Relaxed structures from a DFT study of Ir on Ta's site in SrBi2Ta2O9 (Cmc21)

They can include metastable forms and reference structures, such as a clean host or a free molecule. Learned potentials proposed many of the starting structures, and made any amorphous part.

A periodic cell (Bi16IrO72Sr8Ta15, charge -2), relaxed in r2SCAN with forces of up to 0.18 eV/Å left:
112
Lattice="0 0 -11.1166 0 11.1055 -5.5583 12.5713 -2.7764 0" pbc="T T T"
O 10.41 8.421 -15.546
O 1.692 8.356 -15.416
O 6.293 8.422 -15.116
O 12.569 3.912 -14.082
O 8.636 4.563 -14.106
O 3.959 7.328 -14.102
Ta 10.483 4.182 -14.019
Ta 2.112 6.936 -14.031
Sr 0.051 9.733 -13.997
Bi 5.011 3.965 -13.507
Bi 7.543 6.757 -13.525
Bi 5.008 9.546 -13.514
O 10.453 2.681 -12.765
O 10.383 8.223 -12.763
O 2.117 5.486 -12.734
O 1.69 2.735 -12.629
O 10.893 5.492 -12.623
O 1.696 8.272 -12.63
O 6.29 2.688 -12.323
O 6.271 5.454 -12.339
O 6.301 8.23 -12.336
O 3.968 3.803 -11.353
O 8.631 1.001 -11.33
O 0.003 4.417 -11.3
O 8.631 6.516 -11.33
O 12.556 7.19 -11.315
O 3.972 9.305 -11.325
Ta 2.117 9.748 -11.303
Sr 0.054 1.388 -11.173
Ta 10.481 1.379 -11.237
Ta 2.103 4.147 -11.217
Sr 0.033 6.946 -11.211
Ta 10.476 6.931 -11.243
Bi 7.502 4.32 -10.756
Bi 7.528 -1.204 -10.746
Bi 5.018 7.128 -10.748
Bi 4.879 1.567 -10.584
O 10.454 2.863 -9.98
O 2.117 5.65 -9.958
O 10.456 8.413 -9.98
O 2.18 0.016 -9.941
O 1.765 2.864 -9.86
O 10.881 0.061 -9.846
O 10.881 5.604 -9.842
O 1.695 8.392 -9.849
O 6.264 5.647 -9.568
O 6.304 8.424 -9.554
O 6.254 0.09 -9.547
O 6.27 2.867 -9.531
O 8.623 -0.963 -8.552
O 3.963 7.331 -8.555
O 12.488 -1.666 -8.491
Ta 10.478 -1.38 -8.456
Ir 1.992 1.405 -8.49
O 4.006 1.787 -8.531
O 12.57 3.906 -8.53
Ta 10.482 4.18 -8.459
O 8.63 4.54 -8.538
Ta 2.106 6.994 -8.471
Sr 0.043 4.157 -8.43
Sr 0.03 9.733 -8.448
Bi 7.534 1.2 -7.972
Bi 4.919 3.879 -7.955
Bi 7.522 6.72 -7.973
Bi 5.025 9.537 -7.955
O 10.457 2.68 -7.205
O 2.12 5.529 -7.156
O 10.458 8.231 -7.21
O 2.164 -0.072 -7.124
O 10.862 -0.057 -7.053
O 10.895 5.49 -7.065
O 1.687 8.303 -7.077
O 1.724 2.792 -7.048
O 6.277 -0.103 -6.769
O 6.286 2.671 -6.762
O 6.258 5.447 -6.759
O 6.298 8.214 -6.778
O 8.623 1.007 -5.77
O 8.642 6.529 -5.782
O 3.966 9.315 -5.799
Sr 0.059 1.385 -5.703
Ta 10.477 1.379 -5.68
O 12.561 1.647 -5.739
O 3.972 3.79 -5.726
Ta 2.1 4.123 -5.72
Sr 0.037 6.933 -5.664
Ta 10.484 6.934 -5.682
O 12.568 7.205 -5.733
Ta 2.117 9.736 -5.649
Bi 7.546 -1.206 -5.175
Bi 5.014 1.562 -5.195
Bi 7.52 4.335 -5.21
Bi 5.033 7.104 -5.203
O 2.107 0.058 -4.364
O 10.449 2.867 -4.418
O 2.109 5.619 -4.388
O 10.891 0.055 -4.289
O 1.689 2.831 -4.277
O 10.895 5.614 -4.284
O 6.27 0.1 -3.999
O 6.295 2.861 -3.998
O 6.282 5.65 -3.995
O 8.643 -1.001 -3.009
O 0 1.141 -2.972
O 3.95 1.772 -2.997
Ta 10.489 -1.374 -2.902
Ta 2.098 1.403 -2.906
Sr 0.023 4.178 -2.881
Bi 7.513 1.233 -2.383
O 2.107 -0.051 -1.6
O 10.895 -0.068 -1.497
O 6.292 -0.134 -1.232

A periodic cell (Bi16IrO72Sr8Ta15, atomic moments summing to 1.8 μB), relaxed in r2SCAN:
112
Lattice="0 0 -11.1166 0 11.1055 -5.5583 12.5713 -2.7764 0" pbc="T T T"
O 10.48 8.41 -15.516
O 1.7 8.347 -15.414
O 6.291 8.43 -15.11
O 8.628 4.542 -14.12
O 0.002 6.687 -14.08
O 3.957 7.318 -14.113
Ta 10.481 4.175 -14.014
Ta 2.105 6.938 -14.022
Sr 0.021 9.711 -13.999
Bi 5.019 3.988 -13.524
Bi 7.534 6.763 -13.519
Bi 5.015 9.546 -13.519
O 10.468 8.244 -12.758
O 10.46 2.682 -12.749
O 2.124 5.47 -12.729
O 1.696 2.731 -12.626
O 10.879 5.49 -12.626
O 1.706 8.267 -12.629
O 6.283 2.668 -12.329
O 6.272 5.45 -12.33
O 6.296 8.235 -12.334
O 8.627 1 -11.326
O 3.954 3.769 -11.337
O 0.009 4.398 -11.285
O 8.629 6.54 -11.333
O 3.96 9.319 -11.331
Ta 2.106 9.729 -11.27
O 0.002 9.954 -11.314
Sr 0.022 1.38 -11.218
Ta 10.472 1.375 -11.235
Ta 2.102 4.147 -11.225
Sr 0.021 6.935 -11.21
Ta 10.478 6.929 -11.238
Bi 7.505 -1.211 -10.769
Bi 5.019 1.564 -10.782
Bi 7.524 4.344 -10.736
Bi 5.018 7.136 -10.747
O 10.464 2.849 -9.962
O 2.126 5.639 -9.954
O 10.457 8.404 -9.967
O 2.148 0.03 -9.922
O 1.71 8.391 -9.853
O 10.884 0.034 -9.84
O 1.716 2.834 -9.838
O 10.881 5.602 -9.85
O 6.256 0.102 -9.557
O 6.302 8.424 -9.552
O 6.253 2.861 -9.539
O 6.26 5.646 -9.541
O 8.627 4.552 -8.554
Ta 10.428 -1.366 -8.458
O 8.606 -1.02 -8.526
O 0.054 1.123 -8.508
Ir 2.02 1.4 -8.479
O 3.849 1.72 -8.522
Ta 10.478 4.182 -8.456
O 0.006 6.707 -8.525
Ta 2.105 6.976 -8.462
O 3.964 7.337 -8.546
Sr 0.017 4.182 -8.437
Sr 0.022 9.73 -8.44
Bi 7.516 1.234 -7.973
Bi 7.54 6.772 -7.972
Bi 5.012 9.526 -7.97
Bi 5.023 4.034 -7.949
O 10.465 2.69 -7.196
O 2.122 5.512 -7.165
O 10.459 8.243 -7.19
O 2.139 -0.061 -7.141
O 10.891 -0.066 -7.075
O 1.69 2.749 -7.064
O 10.881 5.499 -7.064
O 1.706 8.299 -7.069
O 6.262 -0.087 -6.776
O 6.276 2.681 -6.784
O 6.27 5.461 -6.779
O 6.304 8.243 -6.772
O 8.628 1.001 -5.788
O 3.958 3.783 -5.777
O 0.003 4.402 -5.752
O 8.629 6.558 -5.768
O 3.96 9.327 -5.779
Sr 0.028 1.376 -5.665
Ta 10.477 1.375 -5.682
Ta 2.098 4.133 -5.702
Sr 0.024 6.928 -5.664
Ta 10.48 6.929 -5.676
Ta 2.108 9.719 -5.658
O 0.007 9.963 -5.731
Bi 7.535 -1.204 -5.193
Bi 5.017 1.571 -5.183
Bi 7.546 4.351 -5.169
Bi 5.016 7.127 -5.177
O 2.112 0.056 -4.364
O 10.459 2.846 -4.409
O 2.117 5.601 -4.39
O 10.879 0.045 -4.296
O 1.705 2.822 -4.284
O 10.881 5.596 -4.29
O 6.27 0.1 -3.996
O 6.299 2.872 -3.99
O 6.269 5.652 -3.993
O 8.627 -0.995 -2.992
O -0.001 1.147 -2.962
O 3.956 1.777 -2.985
Ta 10.478 -1.374 -2.898
Ta 2.103 1.401 -2.898
Sr 0.015 4.167 -2.88
Bi 7.534 1.208 -2.417
O 2.114 -0.056 -1.595
O 10.882 -0.059 -1.502
O 6.255 -0.087 -1.213

A periodic cell (Bi16IrO72Sr8Ta15, charge +2, atomic moments summing to 1.8 μB), relaxed in r2SCAN with forces of up to 0.12 eV/Å left:
112
Lattice="0 0 -11.1166 0 11.1055 -5.5583 12.5713 -2.7764 0" pbc="T T T"
O 10.5 8.39 -15.481
O 1.718 8.38 -15.396
O 6.297 8.429 -15.107
O 8.625 4.508 -14.125
O 0.026 6.695 -14.082
O 3.959 7.32 -14.108
Ta 10.474 4.168 -14.013
Sr 12.547 6.916 -13.998
Ta 2.106 6.972 -13.999
Bi 5.019 4 -13.538
Bi 7.524 6.773 -13.528
Bi 5.019 9.55 -13.516
O 10.493 2.699 -12.718
O 2.137 5.471 -12.725
O 10.491 8.263 -12.731
O 1.698 2.729 -12.625
O 10.871 5.496 -12.633
O 1.712 8.287 -12.626
O 6.278 2.665 -12.335
O 6.269 5.452 -12.326
O 6.297 8.239 -12.33
O 8.614 1.022 -11.322
O 3.944 3.732 -11.322
O 0.025 4.372 -11.257
O 8.624 6.551 -11.318
O 3.953 9.327 -11.335
O 0.025 9.96 -11.325
Sr 12.55 -1.387 -11.248
Ta 10.451 1.372 -11.23
Sr 12.567 4.146 -11.215
Ta 2.102 4.159 -11.249
Ta 10.468 6.926 -11.237
Ta 2.099 9.705 -11.222
Bi 7.49 -1.217 -10.785
Bi 5.062 1.575 -10.81
Bi 5.021 7.128 -10.758
Bi 7.545 4.361 -10.734
O 2.155 0.113 -9.925
O 10.485 2.831 -9.931
O 2.137 5.618 -9.95
O 10.893 5.593 -9.859
O 10.473 8.383 -9.94
O 10.864 0.012 -9.84
O 1.703 2.795 -9.819
O 1.723 8.386 -9.849
O 6.253 0.109 -9.562
O 6.298 8.421 -9.553
O 6.268 2.863 -9.54
O 6.265 5.649 -9.534
O 3.828 1.714 -8.565
O 8.633 4.559 -8.558
Ta 10.38 -1.369 -8.457
O 8.572 -1.052 -8.501
O 0.095 1.104 -8.509
Ir 2.022 1.384 -8.489
Sr 12.557 1.418 -8.459
Ta 10.477 4.189 -8.454
O 0.025 6.72 -8.517
Ta 2.107 6.942 -8.459
O 3.954 7.341 -8.533
Sr 12.568 6.958 -8.442
Bi 7.506 1.254 -7.98
Bi 5.051 4.077 -7.958
Bi 7.541 6.802 -7.978
Bi 5.01 9.532 -7.993
O 2.184 -0.051 -7.21
O 10.489 2.714 -7.168
O 2.128 5.46 -7.192
O 10.474 8.265 -7.157
O 10.902 -0.065 -7.092
O 1.732 2.655 -7.12
O 10.888 5.522 -7.063
O 1.713 8.284 -7.05
O 6.256 -0.076 -6.775
O 6.273 2.689 -6.79
O 6.27 5.482 -6.78
O 6.304 8.27 -6.771
O 8.631 1.01 -5.785
O 3.927 3.739 -5.828
O 0.042 4.365 -5.787
O 8.617 6.577 -5.752
O 3.952 9.34 -5.753
Ta 10.468 1.365 -5.687
Sr 12.562 4.147 -5.658
Ta 2.091 4.181 -5.653
Ta 10.46 6.927 -5.67
Ta 2.098 9.682 -5.702
O 0.029 9.975 -5.697
Sr 12.56 -1.407 -5.64
Bi 7.53 -1.207 -5.204
Bi 5.017 1.569 -5.187
Bi 7.549 4.349 -5.165
Bi 5.013 7.138 -5.174
O 2.117 0.079 -4.403
O 10.508 2.813 -4.388
O 2.151 5.615 -4.398
O 10.876 0.031 -4.304
O 1.705 2.815 -4.305
O 10.872 5.578 -4.298
O 6.264 0.088 -3.987
O 6.296 2.874 -3.989
O 6.261 5.647 -3.991
O 8.615 -1.002 -2.98
O 0.003 1.154 -2.954
O 3.95 1.781 -2.985
Ta 10.462 -1.373 -2.895
Ta 2.102 1.409 -2.895
Sr 12.557 1.39 -2.872
Bi 7.533 1.207 -2.437
O 2.12 -0.069 -1.605
O 10.867 -0.041 -1.509
O 6.228 -0.054 -1.2

A periodic cell (Bi16IrO72Sr8Ta15, charge +4), relaxed in r2SCAN with forces of up to 0.21 eV/Å left:
112
Lattice="0 0 -11.1166 0 11.1055 -5.5583 12.5713 -2.7764 0" pbc="T T T"
O 10.497 8.387 -15.462
O 1.732 8.408 -15.377
O 6.273 8.427 -15.088
O 8.606 4.496 -14.098
O 0.04 6.701 -14.074
O 3.953 7.396 -14.056
Ta 10.451 4.165 -14.005
Sr 12.515 6.905 -14.013
Ta 2.085 6.989 -14.003
Bi 5.014 4 -13.532
Bi 7.513 6.753 -13.518
Bi 5.003 9.498 -13.481
O 10.513 2.708 -12.688
O 2.162 5.462 -12.738
O 10.511 8.282 -12.722
O 1.702 2.711 -12.605
O 10.866 5.506 -12.631
O 1.705 8.291 -12.616
O 6.266 2.662 -12.317
O 6.255 5.449 -12.299
O 6.294 8.223 -12.316
O 3.945 9.364 -11.408
O 0.076 10.006 -11.383
Sr 12.528 -1.386 -11.256
O 8.598 1.022 -11.287
O 3.925 3.685 -11.284
Ta 2.084 4.184 -11.269
O 8.615 6.578 -11.313
Ta 10.427 1.365 -11.218
Sr 12.538 4.13 -11.213
O 0.044 4.351 -11.242
Ta 10.445 6.929 -11.24
Ta 2.068 9.677 -11.183
Bi 7.45 -1.213 -10.781
Bi 5.041 1.59 -10.807
Bi 7.539 4.333 -10.711
Bi 5.034 7.083 -10.735
O 2.237 0.165 -9.975
O 2.144 5.631 -9.962
O 10.492 2.823 -9.914
O 10.918 5.604 -9.871
O 10.492 8.373 -9.929
O 10.873 0.001 -9.83
O 1.716 2.792 -9.782
O 1.742 8.412 -9.824
O 6.185 0.089 -9.537
O 6.262 2.855 -9.53
O 6.255 5.635 -9.515
O 6.289 8.407 -9.542
O 3.816 1.802 -8.593
O 8.639 4.57 -8.566
Ta 10.339 -1.362 -8.453
O 8.539 -1.06 -8.494
O 0.152 1.093 -8.524
Ir 2.042 1.387 -8.505
Ta 10.479 4.196 -8.451
O 0.036 6.727 -8.523
O 3.948 7.338 -8.516
Sr 12.54 1.423 -8.438
Ta 2.1 6.914 -8.436
Sr 12.542 6.965 -8.414
Bi 7.477 1.25 -7.963
Bi 7.538 6.8 -7.963
Bi 4.982 9.516 -7.98
Bi 5.047 4.075 -7.933
O 2.283 -0.046 -7.332
O 2.134 5.429 -7.206
O 10.884 -0.053 -7.093
O 1.736 2.628 -7.098
O 10.505 2.739 -7.147
O 10.886 5.538 -7.063
O 10.483 8.274 -7.138
O 1.7 8.264 -7.034
O 6.22 -0.099 -6.775
O 6.263 2.686 -6.773
O 6.257 5.487 -6.76
O 6.298 8.27 -6.752
O 8.606 1.032 -5.793
O 3.931 3.741 -5.825
O 0.048 4.361 -5.768
O 3.949 9.308 -5.777
Ta 10.441 1.368 -5.685
O 8.602 6.581 -5.739
Ta 10.44 6.928 -5.659
Ta 2.096 9.674 -5.719
O 0.04 9.98 -5.663
Sr 12.53 -1.376 -5.618
Sr 12.534 4.144 -5.65
Ta 2.09 4.184 -5.633
Bi 7.508 -1.229 -5.178
Bi 4.987 1.567 -5.159
Bi 7.529 4.34 -5.155
Bi 5.005 7.131 -5.192
O 2.133 0.125 -4.464
O 10.504 2.805 -4.364
O 2.188 5.646 -4.406
O 10.842 0.032 -4.301
O 1.715 2.835 -4.283
O 10.852 5.568 -4.291
O 6.249 0.087 -3.977
O 6.284 2.869 -3.961
O 6.237 5.639 -3.971
O 8.593 -1.031 -2.977
O 0.006 1.166 -2.957
O 3.947 1.787 -2.978
Ta 10.443 -1.373 -2.892
Ta 2.094 1.411 -2.889
Sr 12.528 1.383 -2.877
Bi 7.505 1.205 -2.435
O 2.116 -0.101 -1.644
O 10.845 -0.036 -1.506
O 6.191 -0.039 -1.179

A periodic cell (Bi16IrO72Sr8Ta15, charge -1, atomic moments summing to 0.9 μB), relaxed in r2SCAN with forces of up to 0.11 eV/Å left:
112
Lattice="0 0 -11.1166 0 11.1055 -5.5583 12.5713 -2.7764 0" pbc="T T T"
O 10.438 8.42 -15.539
O 1.701 8.347 -15.418
O 6.294 8.42 -15.118
O 12.569 3.914 -14.076
O 8.629 4.552 -14.103
O 3.959 7.322 -14.101
Ta 10.48 4.179 -14.016
Ta 2.111 6.935 -14.028
Sr 0.032 9.721 -14.005
Bi 5.014 3.967 -13.514
Bi 7.543 6.753 -13.522
Bi 5.019 9.538 -13.529
O 10.459 2.679 -12.757
O 10.433 8.232 -12.768
O 2.12 5.484 -12.715
O 1.691 2.735 -12.629
O 10.888 5.491 -12.623
O 1.7 8.278 -12.635
O 6.283 2.677 -12.318
O 6.268 5.45 -12.331
O 6.299 8.231 -12.338
O 8.629 0.998 -11.319
O 3.948 3.77 -11.326
O 0.006 4.407 -11.291
O 8.631 6.532 -11.337
O 12.569 7.194 -11.324
O 3.961 9.329 -11.334
Ta 2.109 9.737 -11.286
Sr 0.034 1.377 -11.199
Ta 10.475 1.377 -11.236
Ta 2.094 4.146 -11.219
Sr 0.027 6.94 -11.214
Ta 10.476 6.931 -11.243
Bi 7.521 -1.209 -10.76
Bi 4.927 1.557 -10.657
Bi 7.503 4.32 -10.749
Bi 5.022 7.128 -10.748
O 10.459 2.857 -9.973
O 10.458 8.412 -9.98
O 2.189 0.013 -9.937
O 2.118 5.632 -9.942
O 1.705 8.391 -9.861
O 10.893 0.049 -9.842
O 1.715 2.83 -9.845
O 10.885 5.608 -9.848
O 6.259 5.645 -9.557
O 6.305 8.424 -9.557
O 6.255 0.087 -9.548
O 6.253 2.863 -9.531
O 3.931 1.793 -8.553
O 3.963 7.332 -8.556
O 12.557 -1.656 -8.5
Ta 10.462 -1.37 -8.458
O 8.624 -0.984 -8.538
Ir 2.019 1.403 -8.486
Ta 10.48 4.183 -8.459
O 8.629 4.547 -8.545
O 0.003 6.698 -8.53
Ta 2.105 6.986 -8.463
Sr 0.028 4.174 -8.426
Sr 0.027 9.732 -8.443
Bi 7.53 1.212 -7.968
Bi 7.536 6.736 -7.975
Bi 5.022 9.53 -7.961
Bi 4.963 3.95 -7.944
O 10.462 2.687 -7.203
O 10.46 8.234 -7.206
O 10.872 -0.057 -7.061
O 2.147 -0.047 -7.144
O 1.714 2.791 -7.053
O 2.122 5.535 -7.146
O 10.889 5.494 -7.066
O 1.696 8.306 -7.081
O 6.268 -0.096 -6.774
O 6.282 2.675 -6.766
O 6.264 5.448 -6.769
O 6.302 8.219 -6.777
O 8.623 1.009 -5.78
O 8.635 6.537 -5.78
O 3.968 9.316 -5.8
Sr 0.046 1.39 -5.692
Ta 10.476 1.381 -5.68
O 12.563 1.643 -5.738
O 3.973 3.801 -5.735
Ta 2.103 4.126 -5.711
Sr 0.032 6.934 -5.663
Ta 10.481 6.932 -5.68
Ta 2.119 9.728 -5.653
O -0.001 9.967 -5.728
Bi 7.546 -1.203 -5.183
Bi 5.015 1.563 -5.188
Bi 7.533 4.338 -5.194
Bi 5.03 7.106 -5.199
O 2.109 0.057 -4.365
O 10.448 2.862 -4.414
O 2.11 5.606 -4.374
O 10.882 0.054 -4.291
O 1.698 2.825 -4.28
O 10.882 5.607 -4.285
O 6.272 0.104 -4
O 6.295 2.864 -3.988
O 6.275 5.645 -3.994
O 12.569 -1.631 -2.969
O 8.635 -1 -3.007
O 3.952 1.771 -2.989
Ta 10.483 -1.373 -2.903
Ta 2.098 1.402 -2.903
Sr 0.019 4.174 -2.885
Bi 7.521 1.224 -2.395
O 2.103 -0.05 -1.596
O 10.886 -0.065 -1.499
O 6.282 -0.123 -1.228

A periodic cell (Bi16IrO72Sr8Ta15, charge +1, atomic moments summing to 2.7 μB), relaxed in r2SCAN with forces of up to 0.19 eV/Å left:
112
Lattice="0 0 -11.1166 0 11.1055 -5.5583 12.5713 -2.7764 0" pbc="T T T"
O 10.484 8.396 -15.501
O 1.709 8.369 -15.403
O 6.295 8.428 -15.114
O 8.627 4.527 -14.12
O 0.014 6.692 -14.081
O 3.956 7.315 -14.112
Ta 10.477 4.173 -14.013
Sr 12.559 6.934 -14.004
Ta 2.105 6.958 -14.011
Bi 5.026 3.995 -13.535
Bi 7.534 6.77 -13.526
Bi 5.028 9.554 -13.533
O 10.483 2.69 -12.732
O 2.125 5.483 -12.712
O 10.472 8.249 -12.743
O 1.696 2.735 -12.622
O 10.876 5.493 -12.627
O 1.708 8.291 -12.637
O 6.286 2.671 -12.335
O 6.273 5.456 -12.331
O 6.298 8.239 -12.338
O 8.62 1.012 -11.321
O 3.95 3.766 -11.334
O 0.019 4.379 -11.259
O 8.626 6.544 -11.325
O 3.952 9.327 -11.332
O 0.012 9.96 -11.315
Sr 12.565 -1.397 -11.226
Ta 10.462 1.372 -11.231
Ta 2.108 4.158 -11.238
Sr 0.005 6.926 -11.214
Ta 10.472 6.928 -11.236
Ta 2.102 9.715 -11.242
Bi 7.512 -1.218 -10.778
Bi 5.031 1.554 -10.796
Bi 5.022 7.133 -10.757
Bi 7.529 4.346 -10.74
O 10.464 8.393 -9.954
O 2.155 0.072 -9.906
O 10.476 2.84 -9.948
O 2.131 5.615 -9.937
O 10.887 5.596 -9.854
O 1.717 8.384 -9.859
O 10.869 0.024 -9.841
O 1.727 2.791 -9.82
O 6.259 0.096 -9.561
O 6.302 8.421 -9.556
O 6.258 2.854 -9.542
O 6.257 5.641 -9.54
O 8.626 4.55 -8.557
Ta 10.417 -1.368 -8.456
O 8.594 -1.04 -8.516
O 0.044 1.112 -8.507
Ir 2.021 1.395 -8.474
O 3.861 1.714 -8.521
Ta 10.473 4.185 -8.455
O 0.017 6.715 -8.517
Ta 2.105 6.963 -8.455
O 3.957 7.337 -8.542
Sr 12.567 1.407 -8.444
Sr 0.005 9.733 -8.438
Bi 7.512 1.239 -7.983
Bi 5.033 4.035 -7.963
Bi 7.54 6.778 -7.976
Bi 5.017 9.534 -7.984
O 2.157 -0.029 -7.178
O 10.476 2.702 -7.182
O 2.126 5.483 -7.177
O 10.463 8.253 -7.175
O 10.88 -0.06 -7.078
O 1.705 2.703 -7.099
O 10.879 5.508 -7.065
O 1.717 8.297 -7.056
O 6.263 -0.083 -6.778
O 6.28 2.683 -6.79
O 6.267 5.466 -6.783
O 6.304 8.253 -6.774
O 8.623 1.011 -5.777
O 3.949 3.771 -5.785
O 0.021 4.384 -5.768
O 8.622 6.564 -5.764
O 3.955 9.336 -5.769
Sr 12.568 -1.397 -5.661
Ta 10.469 1.371 -5.683
Ta 2.104 4.16 -5.675
Sr 0.003 6.927 -5.662
Ta 10.471 6.929 -5.674
Ta 2.104 9.711 -5.671
O 0.013 9.963 -5.724
Bi 7.536 -1.201 -5.198
Bi 5.022 1.571 -5.194
Bi 7.549 4.35 -5.177
Bi 5.019 7.128 -5.183
O 2.115 0.064 -4.382
O 10.485 2.832 -4.398
O 2.131 5.604 -4.39
O 10.876 0.038 -4.299
O 1.704 2.812 -4.302
O 10.875 5.586 -4.294
O 6.27 0.097 -3.995
O 6.3 2.873 -3.994
O 6.27 5.65 -3.996
O 8.621 -1 -2.986
O 0.002 1.151 -2.958
O 3.951 1.78 -2.985
Ta 10.469 -1.373 -2.896
Ta 2.103 1.41 -2.895
Sr 12.567 1.391 -2.879
Bi 7.538 1.213 -2.429
O 2.118 -0.05 -1.589
O 10.875 -0.051 -1.505
O 6.252 -0.075 -1.211

A periodic cell (Bi16IrO72Sr8Ta15, charge +3, atomic moments summing to 0.9 μB), relaxed in r2SCAN with forces of up to 0.26 eV/Å left:
112
Lattice="0 0 -11.1166 0 11.1055 -5.5583 12.5713 -2.7764 0" pbc="T T T"
O 10.507 8.385 -15.47
O 1.731 8.384 -15.394
O 6.297 8.425 -15.108
O 8.625 4.493 -14.12
O 0.038 6.697 -14.077
O 3.966 7.33 -14.105
Ta 10.474 4.164 -14.012
Sr 12.539 6.902 -14.015
Ta 2.11 6.982 -14.007
Bi 5.026 4 -13.547
Bi 7.516 6.774 -13.536
Bi 5.018 9.546 -13.52
O 10.516 2.704 -12.699
O 2.159 5.464 -12.73
O 10.508 8.275 -12.73
O 1.709 2.72 -12.617
O 10.873 5.503 -12.636
O 1.724 8.287 -12.625
O 6.284 2.663 -12.334
O 6.267 5.453 -12.322
O 6.298 8.241 -12.336
O 3.952 9.347 -11.356
O 0.059 9.988 -11.37
Sr 12.545 -1.395 -11.267
O 8.616 1.023 -11.312
O 3.939 3.694 -11.296
Ta 2.1 4.175 -11.267
O 8.625 6.569 -11.316
Ta 10.448 1.365 -11.228
Sr 12.562 4.135 -11.222
O 0.048 4.35 -11.243
Ta 10.462 6.927 -11.244
Ta 2.094 9.68 -11.193
Bi 7.482 -1.224 -10.797
Bi 5.076 1.581 -10.82
Bi 5.029 7.122 -10.759
Bi 7.55 4.357 -10.73
O 2.189 0.125 -9.953
O 2.143 5.619 -9.955
O 10.501 2.821 -9.922
O 10.92 5.599 -9.873
O 10.491 8.376 -9.935
O 10.88 -0.001 -9.838
O 1.727 2.783 -9.792
O 1.723 8.393 -9.84
O 6.245 0.108 -9.566
O 6.3 8.42 -9.557
O 6.274 2.861 -9.539
O 6.263 5.649 -9.533
O 3.815 1.733 -8.576
O 8.645 4.567 -8.575
Ta 10.354 -1.365 -8.459
O 8.553 -1.059 -8.498
O 0.13 1.105 -8.518
Ir 2.027 1.376 -8.497
Sr 12.553 1.423 -8.451
Ta 10.487 4.192 -8.458
O 0.036 6.722 -8.517
O 3.955 7.342 -8.543
Ta 2.11 6.927 -8.447
Sr 12.563 6.962 -8.426
Bi 7.505 1.257 -7.975
Bi 7.543 6.809 -7.983
Bi 5.005 9.526 -7.998
Bi 5.056 4.079 -7.949
O 2.216 -0.036 -7.263
O 10.501 2.73 -7.159
O 2.141 5.447 -7.199
O 10.897 -0.059 -7.099
O 1.732 2.645 -7.111
O 10.889 5.531 -7.068
O 10.482 8.274 -7.146
O 1.719 8.274 -7.047
O 6.252 -0.077 -6.779
O 6.272 2.687 -6.788
O 6.273 5.482 -6.781
O 6.307 8.273 -6.773
O 8.626 1.023 -5.788
O 3.934 3.734 -5.842
O 0.052 4.36 -5.786
O 3.96 9.33 -5.761
Ta 10.462 1.367 -5.69
Sr 12.557 4.148 -5.655
O 8.615 6.576 -5.745
Ta 10.456 6.927 -5.668
Ta 2.107 9.68 -5.708
O 0.037 9.97 -5.686
Sr 12.549 -1.391 -5.626
Ta 2.093 4.179 -5.647
Bi 7.527 -1.21 -5.212
Bi 5.014 1.565 -5.179
Bi 7.552 4.348 -5.16
Bi 5.011 7.14 -5.179
O 2.127 0.095 -4.429
O 10.517 2.803 -4.376
O 2.167 5.62 -4.402
O 10.869 0.03 -4.307
O 1.718 2.82 -4.298
O 10.867 5.57 -4.298
O 6.266 0.088 -3.989
O 6.296 2.873 -3.98
O 6.254 5.64 -3.988
O 8.613 -1.007 -2.977
O 0.011 1.161 -2.954
O 3.958 1.78 -2.985
Ta 10.46 -1.372 -2.898
Ta 2.107 1.407 -2.894
Sr 12.553 1.387 -2.879
Bi 7.536 1.202 -2.449
O 2.124 -0.086 -1.627
O 10.866 -0.036 -1.511
O 6.22 -0.044 -1.198
